Within r2SCAN+rVV10, Nd2Pt2O7 [Fd-3m] is found to have a formation energy of -2.18 eV per atom.

Within r²SCAN, GaSn2Bi(001) surface [I-42d] (remark: on the Sn side of (001), next to Sn) is found to have a kinetic barrier to dissociative adsorption of H2 gas with the r2SCAN meta-GGA of 0.89 eV, a dissociative chemisorption energy of H2 with fragments on neighbouring sites at the r²SCAN level of -0.33 eV and a r2SCAN saddle-point energy for H2 dissociation of 0.89 eV.

Within r²SCAN, the (10-2) surface of Ag8InGa7O16 [P1] is found to have a surface energy of 1.01 J m⁻².

MgPt5 [Cmmm] was studied in r²SCAN, where its bulk modulus B0 equals 226 GPa.

Ti5CuSb3(11-20) surface [P63/mcm] was studied in r2SCAN+rVV10, where its workfunction equals 4.34 eV.

Li2TiBr6 [R-3] was studied in r2SCAN with spin-orbit coupling, where its valence-band-edge spin splitting calculated with r²SCAN equals 0.000 meV, its linear-in-k spin-splitting parameter of the valence band edge from r²SCAN equals 0.00 eV Å, its Rashba contribution to the spin texture at the valence band edge (r2SCAN) equals 0.00 %, its CBM spin splitting (r2SCAN) equals 0.000 meV and its coefficient of the k-linear term in the conduction-band-edge spin splitting calculated with r2SCAN equals 0.00 eV Å.

B2 MgRh was studied in r²SCAN, where its net magnetic moment μ equals 0.00 μ_B/atom.

Ta2CrRe(331) surface [Fm-3m] was studied in r²SCAN, where its surface energy equals 3.05 J m⁻².

V_N× in Mg2GeSiN4 [Pc] (N-rich regime) was studied in r²SCAN, where its energy of formation equals 4.48 eV.

Within r²SCAN, TiSnO4 [I41md] is found to have a V/N of 11.3 Å³ per atom.

Within r²SCAN, Ta4NiAl(001) surface [P4/nbm] (nonmagnetic calculation) is found to have a workfunction of 4.64 eV.

Within r²SCAN, LuTi2Ga4(101) surface [I4/mmm] is found to have a chlorine adsorption energy calculated with the r²SCAN functional of -1.56 eV.

AgCd2InSe4 [I-42m] was studied in HSE06, where its theoretical minimum vertical gap between the valence and conduction bands equals 1.19 eV and its theoretical Eg^SOC equals 1.11 eV.

Ca3SbBr3 [Pm-3m] was studied in HSE06, where its theoretical band gap Eg equals 2.45 eV.

N on O's site in monoclinic HfO2 [P21/c] was studied in r2SCAN, against HSE06's band edges, where its defect emission peak energy equals 2.56 eV and its defect capture barrier Eb (classical) equals 1.60 eV.

Within r²SCAN, FeIr3 [Pm-3m] is found to have a bulk modulus B0 of 306 GPa.

V_Fe× in Tm9Fe10Ge10 [Immm] (Fe-rich regime) was studied in r²SCAN, where its energy of formation equals 0.71 eV.

Within r²SCAN, Rb2GeSe3 [P-1] is found to have a net magnetic moment μ of 0.00 μ_B/atom.

In5As3Se3 [Cm] was studied in r²SCAN, where its formation energy equals -0.52 eV per atom.

Experiment gives ThOS (P4/nmm) a volume of 17.66 Å³/atom (diffraction). ThOS [P4/nmm] was studied in r²SCAN, where its V/N equals 17.9 Å³ per atom.

Within r2SCAN+rVV10, Pt3In2 [P63/mmc] is found to have a net magnetic moment μ of 0.00 μ_B/atom.

WSi35C36 [P3m1] was studied in r²SCAN, where its shear modulus equals 189 GPa and its tensile modulus equals 443 GPa.

Within the study of adsorption in the RPA (on RPBE's orbitals and r2SCAN's structures), ordered Cd0.125Zn0.875O(10-10) surface [P3m1] (sites: 1) is found to have a H adsorption energy (RPA) of -0.21 eV.

Within r2SCAN+rVV10, MgCd2Te3 [Cc] is found to have a V/N of 34.2 Å³ per atom.